DFT results

According to r²SCAN+U, the nickel manganese chloride NiMn₂Cl₆ (space group P2/m, #10) has a volume of 21.6 Å³ per atom. According to DFT-r2SCAN, ZnMoN2 (space group P63/mmc) has a volume of 9.8 Å³ per atom. According to r²SCAN+rVV10, the potassium silver vanadium selenide K₂AgVSe₄ (space group Fddd, #70) (treated as non-magnetic) has a volume of 28.0 Å³ per atom. As measured, K2AgVSe4 (Fddd) has a volume of 28.67 Å³/atom (diffraction). According to DFT-r2SCAN, KBi2 (space group Fd-3m) has a volume of 36.0 Å³ per atom.